Calculated properties

* W5Pt2 (I4/mmm, No. 139), spin polarisation off: r²SCAN energy of formation -0.05 eV per atom
* Rb2MoO4 (Fd-3m, No. 227): r2SCAN+rVV10 volume 19.1 Å³ per atom [lab value: Rb2MoO4 (C2/m): volume 20.24 Å³/atom (diffraction)]
* In7Te10 (R32, No. 155): HSE06+D3 net moment 0.00 μB per atom
* Sn(SeO3)2 (Pa-3): r2SCAN+rVV10 volume 15.1 Å³ per atom
* Zr2SiAsSeS (P-4m2, No. 115): r²SCAN energy of formation -1.26 eV per atom
* CaPbFeAlO5 (P2_12_12_1, No. 19): r2SCAN+U net moment 0.00 μB per atom
* HfTaN3 (R3c, No. 161), (0001) slab: r²SCAN (remark: may be polar) surface energy 2.16 J/m²
* CsSiF5 (C2, No. 5), (001) slab: r2SCAN+rVV10 surface energy 0.07 J/m²
* La3V2O7 (C2/m, No. 12): r²SCAN calculated band gap 0.17 eV
* CuVO4 (C2/c, No. 15): r2SCAN+U energy of formation -1.53 eV per atom
* C14 HfAl2 (P63/mmc), (10-13) surface: GGA-PBEsol surface energy 1.87 J/m²
* V3TcO6 (R3): r2SCAN+U largest atomic moment 1.72 μB, magnetisation 0.00 T, lead of parallel spins over the best other order -169 meV per magnetic atom
* Mo2Pd (C2/m, No. 12): r²SCAN bulk modulus 241 GPa
* In2(CN2)3 (C2, No. 5): r²SCAN energy of formation 0.00 eV per atom
* Mn2Fe7Si3 (Cmcm), (001) surface: r²SCAN surface energy 1.91 J/m²
* Sr2Ni2GeP (Aem2, No. 39), (031) slab, spin polarisation off: r²SCAN surface energy 0.92 J/m²
* KCuHfTe3 (Cmcm): HSE calculated band gap 0.31 eV
* T′-phase Nd2CuO4: r²SCAN (remark: 4f moments left out) largest atomic moment 0.48 μB, magnetisation 0.00 T, lead of parallel spins over the best other order -44 meV per magnetic atom [lab value: ordered moment 1.3 μB (for Nd, 0.4 K, neutron diffraction)]
* Na20Ag3BiGe8Se28 (P2): HSEsol volume 25.3 Å³ per atom
* CuZn2NiS4 (I-42m, No. 121), (112) slab: r²SCAN surface energy 0.71 J/m²
* Ta28O33 (Amm2): r²SCAN elongation of the equilibrium shape 1.23, flatness of the equilibrium shape 2.1, share of the equilibrium shape on its main form of face 53 %, mean surface energy of the equilibrium shape 1.01 J/m², formation energy of a 5 nm particle -2.161 eV per atom, sphericity of the equilibrium shape 0.77
* YAgO2 (R-3m, No. 166): TASK calculated excess of the least direct gap over the band gap in TASK 0.91 eV
* RbPt2IrSe6 (C2/m): HSE calculated band gap 0.00 eV
* MgNiIr4Zn2 (Pmn2_1, No. 31), (111) slab, spin polarisation off: r²SCAN surface energy 1.91 J/m²